According to r2SCAN, CaGa2 (P63/mmc) (-1% biaxial strain in the (0001) plane) has a volume of 20.8 Å³ per atom.
At the vdW-DF2 level, RhTa3O8 (P2/m) shows a formation energy of -2.68 eV per atom.
At the GW (G₀W₀@PBEsol) level, Mg2CdZnO4 (P3m1) (at a pressure of 6 GPa) shows a calculated band gap of 2.24 eV.
According to r2SCAN, ordered Mg0.5Zn0.5Se (Cm) has a formation energy of -1.15 eV per atom.
At the PBE level, CsLiWO4 (I-4) shows a formation energy of -2.29 eV per atom.
According to r2SCAN, BaCaHfZrO6 (I-4) has a lattice constant a of 5.752 Å, a lattice constant c of 8.344 Å, a density of 6.533 g/cm³, a mean distance to the nearest neighbour of 2.187 Å, a shortest distance from Hf to its first shell of neighbours of 2.075 Å and a longest distance from Hf to its first shell of neighbours of 2.078 Å.
According to PBE, YLuGa2O6 (I-42m) (at a pressure of 10 GPa) has a lattice constant a of 5.282 Å, a lattice constant c of 7.570 Å, a density of 7.853 g/cm³, a mean distance to the nearest neighbour of 1.997 Å, a shortest distance from Ga to its first shell of neighbours of 1.892 Å and a longest distance from Ga to its first shell of neighbours of 1.953 Å.
According to r2SCAN, SnGeSi2O8 (C2) (-0.8% [100] uniaxial strain) has a calculated smallest direct gap of 4.115 eV.
According to PBE+U, Tl14Fe2O9 (P3) has a lattice constant a of 9.134 Å and a lattice constant c of 8.172 Å.
According to PBEsol, NaBS2 (P21/c) has a shortest distance from B to its first shell of neighbours of 1.785 Å and a longest distance from B to its first shell of neighbours of 1.852 Å.
According to rev-vdW-DF2, ScHfFe4 (F-43m) (remark: doubtful: it includes the strain energy of another functional's geometry) has a formation energy of -0.34 eV per atom.
According to revPBE+D3(BJ), InAlP2 (P-4m2) (+1% uniaxial strain along [001], other dimensions held) has a calculated band gap of 1.64 eV. As measured, Al0.5In0.5P (alloy, F-43m) has a smallest direct gap of 2.61 eV (film, 6e+17 carriers per cm³, p-type cladding layer in laser structure, photoreflectance).
At the PBE level, hexagonal MoP shows a volume of 14.6 Å³ per atom. In experiments on MoP (P-6m2), the volume is 14.35 Å³/atom (diffraction).
At the PBEsol level, ordered Cd0.5Zn0.5O (P3m1) (remark: doubtful) shows an elastic constant C44 of 16.62 GPa, a Poisson's ratio (Hill average) of 0.408, a longitudinal speed of sound in a polycrystal of 4.864 km/s, a transverse speed of sound in a polycrystal of 1.919 km/s and an elastic Debye temperature of 269.0 K.
At the PBE level, Sr3BAsO3 (P63/mmc) shows a calculated smallest direct gap of 2.107 eV.
At the PET-OMAD-S (machine-learned potential) level, hcp Tc (P63/mmc) (-1.2% uniaxial strain along [1-100]) shows a volume of 13.9 Å³ per atom. Measurements on unstrained Tc (P63/mmc) find a volume of 14.30 Å³/atom (diffraction).
According to PBE, chalcopyrite AgAlTe2 (biaxial ε_∥ = +0.75%, (001) plane) (remark: without LO-TO splitting) has a highest zone-center phonon frequency of 299 cm⁻¹.
According to PBE, ordered Sc0.5In0.5N (R-3m) has a hole mass (harmonic mean over directions) of 0.424 m_e.
At the SevenNet-0 (machine-learned potential) level, LaYAl2O6 (I-42m) shows a volume of 10.8 Å³ per atom.
At the MACE-MPA-0 (machine-learned potential) level, ordered Na0.5Li0.5S (P3m1) (ordered, space group P3m1, 75% unlike pairs) shows an elastic Debye temperature of 287.1 K.
At the BLYP level, AgPt (P-6m2) shows a calculated band gap of 0.00 eV.
At the PBE level, HgZnGa4S8 (C2) (at a pressure of 6 GPa) shows a mean electron effective mass of 0.20 electron masses.
According to PBE+D3(BJ), WIrO4 (P-6m2) has a density of 10.23 g/cm³, a mean distance to the nearest neighbour of 2.074 Å, a lattice constant a of 2.885 Å, a lattice constant c of 9.910 Å and a mean distance from the Ir site to its 6 nearest neighbours of 2.080 Å.
At the r2SCAN level, a 2D slab of ordered W0.5Mo0.5S2 (in-plane uniaxial ε = -1.5%, ⊥ shortest lattice translation) shows an electron affinity of 4.17 eV.